At the r2SCAN+U level, Li3V2O5 (space group P-1, #2) shows a theoretical minimum direct band gap of 0.66 eV.
At the hybrid DFT (HSE06) level, CsCaCl3 (space group P6_3/mmc, #194) shows a theoretical minimum direct band gap of 6.47 eV.
According to hybrid DFT (HSE06), Li3LaAs2 (space group P-3m1, #164) has a theoretical minimum direct band gap of 1.38 eV.
At the hybrid DFT (HSE06) level, LaN (space group Pnma, #62) shows a theoretical minimum direct band gap of 0.88 eV.
According to hybrid DFT (HSE06), Li2Y4NiO8 (space group C2/m, #12) has a theoretical minimum direct band gap of 5.28 eV.
According to r2SCAN+rVV10, Cs2NaCmCl6 (space group Fm-3m, #225) has a theoretical minimum direct band gap of 4.66 eV.
According to r2SCANh, Rb2MoO4 (space group R3m) has a theoretical minimum direct band gap of 5.62 eV and a theoretical density of 3.24 g cm⁻³. When Rb2MoO4 (C2/m) is measured, the density is 3.85 g/cm³.
According to hybrid DFT (HSE06), Na2LiScBi2 (space group P-4m2, #115) has a theoretical minimum direct band gap of 2.13 eV and a theoretical SOC-corrected band gap of 1.12 eV.
According to hybrid DFT (HSE06), PbTeS3 (space group Pnma) has a theoretical minimum direct band gap of 1.06 eV.
According to hybrid DFT (HSE06), Pb2ReO4F3 (space group Cc, #9) has a theoretical minimum direct band gap of 4.88 eV.
According to hybrid DFT (HSE06), HfTaO3N (space group P21) has a theoretical minimum direct band gap of 4.51 eV. In experiments on Ta0.5Hf0.5N0.5O1.5 (alloy, P21/c), the smallest direct gap is 2.66 eV (diffuse reflectance).
According to hybrid DFT (HSE06), rock-salt RbI (space group Fm-3m, #225) has a theoretical minimum direct band gap of 4.91 eV. Experiment gives it a band gap of 6.1 eV (rocksalt).
At the DFT (r2SCAN) level, antiperovskite Ca3SbN shows a theoretical minimum direct band gap of 0.74 eV.
According to hybrid DFT (HSE06), RbPaS3 (space group Cmcm, #63) has a theoretical minimum direct band gap of 2.56 eV.
According to hybrid DFT (HSE06), KAgC2 (space group P4/mmm, #123) has a theoretical minimum direct band gap of 3.56 eV.
At the r2SCANh level, Cd3Zn3(BO3)4 (space group R3, #146) shows a theoretical minimum direct band gap of 3.55 eV, a theoretical density of 5.09 g cm⁻³ and an energy above the convex hull of competing phases of 28 meV atom⁻¹.
At the hybrid DFT (HSE06) level, AlF3 (space group Cmmm, #65) shows a theoretical minimum direct band gap of 10.31 eV, a theoretical density of 2.79 g cm⁻³ and an energy above the convex hull of competing phases of 37 meV atom⁻¹. Measurements on AlF3 (R-3c) find a band gap of 11.0 eV (approximate value) and a density of 3.07 g/cm³ (288 to 298 K).
According to DFT (r2SCAN), Na2CdSe2 (space group P3m1) has a theoretical minimum direct band gap of 1.10 eV.
According to r2SCANh, LiBeAlF6 (space group P312, #149) has a theoretical minimum direct band gap of 10.57 eV, a theoretical density of 3.49 g cm⁻³ and an energy above the convex hull of competing phases of 172 meV atom⁻¹.
According to HSEsol, CsAuCl2 (space group P63/mmc) has a theoretical minimum direct band gap of 5.01 eV, a theoretical SOC-corrected band gap of 4.75 eV, a theoretical density of 3.50 g cm⁻³ and an energy above the convex hull of competing phases of 36 meV atom⁻¹.
At the hybrid DFT (HSE06) level, K2SnI6 (space group Fm-3m) shows a theoretical minimum direct band gap of 0.64 eV.
At the DFT (r2SCAN) level, Cs2CaNiCl6 (space group P-6m2, #187) shows a theoretical minimum direct band gap of 2.62 eV.
At the DFT (PBE) level, KMnCrF6 (space group F-43m, #216) shows a theoretical minimum direct band gap of 1.80 eV.
At the hybrid DFT (HSE06) level, Hf2Br6Cl (space group C2/m, #12) shows a theoretical minimum direct band gap of 1.30 eV.